First-principles data

When NiMnAc<sub>2</sub>O<sub>6</sub> [R-3] (transition: Curie) is calculated with r2SCAN+U fit to orders, Monte Carlo, the Curie temperature T<sub>C</sub> by total-energy mapping is 331 K.
When rubidium fluoride (RbF) [P6<sub>3</sub>/mmc] is calculated with r²SCAN, the magnetic moment is 0.00 μB/atom.
We ran r2SCAN+U on NaNiMoF6 [P321] and found that its computed E<sub>g</sub>^dir is 3.75 eV.
We ran r²SCAN on inverse Heusler Fe<sub>2</sub>CoSi [F-43m] and found that its maximum on-site magnetic moment is 2.81 μ_B, its volume magnetization μ<sub>0M</sub> is 1.42 T, its magnitude of the spin polarisation of the Fermi-level density of states is 15 % and its min(E<sub>non</sub>-FM) − E<sub>FM</sub> is 127 meV per magnetic atom. In the lab, Fe2CoSi (F-43m) shows a saturation moment per atom of 1.22 μB (polycrystal, 5 K, SQUID magnetometry at 5 T).
We ran r²SCAN on ordered Cs<sub>0.5</sub>K<sub>0.5</sub>FeO<sub>2</sub> [I-4] and found that its magnetic moment is 0.00 μB/atom.
We ran r²SCAN on Cu2GeSe3 [Cc] and found that its average volume per atom is 21.6 Å³/atom. When it is measured, the volume is 21.48 Å³/atom (293 K, diffraction).
When K<sub>2</sub>LiCoCl<sub>6</sub> [C2/m] is calculated with r2SCAN+rVV10, the theoretical density is 2.62 g cm⁻³, the energy relative to the most stable decomposition products is -2 meV/atom and the atomisation energy per atom is 3.37 eV/atom.
When TlSbTeSe [P2<sub>1</sub>/c] is calculated with r²SCAN, the theoretical density is 6.82 g cm⁻³, the energy relative to the most stable decomposition products is 26 meV/atom and the atomisation energy per atom is 2.66 eV/atom.
We ran r²SCAN on Mn<sub>4</sub>PbSb<sub>3</sub> [P6<sub>3</sub>/mmc] and found that its average volume per atom is 22.0 Å³/atom.
We ran r2SCAN+rVV10 on silver indium telluride (AgInTe<sub>2</sub>) [Pma2] and found that its theoretical density is 5.91 g cm⁻³, its energy relative to the most stable decomposition products is 34 meV/atom, its atomisation energy per atom is 3.00 eV/atom and its Fermi-level density of states is 0.01 per eV per atom. Measurements on AgInTe2 (I-42d) find a cohesive energy of 2.68 eV per atom (heat of atomization). Measurements on AgInTe2 (chalcopyrite, I-42d) find a density of 6.12 g/cm³ (X-ray).
We ran r²SCAN on MnCuGe [R3m] and found that its magnetic moment is 1.34 μB/atom.
When Bi<sub>2</sub>Hf<sub>5</sub>S<sub>13</sub> [R-3m] is calculated with mBJ, the computed TB-mBJ direct–fundamental bandgap difference ΔE<sub>g</sub> is 0.68 eV.
When PbS [R3m] is calculated with r²SCAN, the formation enthalpy is -0.51 eV/atom. When PbS (Fm-3m) is measured, the formation enthalpy is -100.4 kJ/mol (298 K).
We ran r²SCAN on TaV<sub>2</sub>B<sub>2</sub> [P4/mbm] and found that its formation enthalpy is -0.78 eV/atom.
We ran r2SCAN+rVV10 on Sr3Sc2O5Cl2 [I4/mmm] and found that its formation enthalpy is -3.44 eV/atom.
When CuAu<sub>3</sub>S<sub>2</sub> [C2/c] is calculated with r²SCAN (remark: the crystal is unstable), the energy liberated on incorporation of O<sub>2</sub> is 3.43 eV per molecule.
When Mn(SeH)2 [Fdd2] is calculated with r2SCAN+rVV10, the magnetic moment is 0.00 μB/atom.
When Be<sub>2</sub>MnO<sub>3</sub> [Imm2] is calculated with r²SCAN, the maximum on-site magnetic moment is 3.81 μ_B, the volume magnetization μ<sub>0M</sub> is 0.00 T and the min(E<sub>non</sub>-FM) − E<sub>FM</sub> is -246 meV per magnetic atom.
We ran r²SCAN on Li<sub>2</sub>AgVS<sub>4</sub> [P-42m] and found that its average volume per atom is 26.1 Å³/atom.
When MoSi<sub>2</sub>N<sub>4</sub> [R3m] is calculated with r²SCAN, the magnetic moment is 0.00 μB/atom.
When ordered Cs<sub>0.2</sub>K<sub>0.8</sub>F [I4/mmm] is calculated with r²SCAN, the computed bandgap is 5.79 eV.
When α-zinc thioaluminate is calculated with GGA-PBE, the theoretical density is 3.20 g cm⁻³, the energy relative to the most stable decomposition products is -27 meV/atom and the atomisation energy per atom is 3.92 eV/atom. Experiment gives it a density of 3.3 g/cm³ (spinel).
When Fe2O3 [Imm2] is calculated with GGA-PBE, the magnetic moment is 0.00 μB/atom. Experimentally, Fe2O3 (γ (cubic, spinel type), Fd-3m) has a saturation moment per atom of 0.478 μB (at saturation).
When GdTi<sub>3</sub>Bi<sub>4</sub> [Fmmm] is calculated with r²SCAN, the theoretical density is 9.92 g cm⁻³, the energy relative to the most stable decomposition products is -37 meV/atom, the atomisation energy per atom is 3.88 eV/atom and the Fermi-level density of states is 0.39 per eV per atom.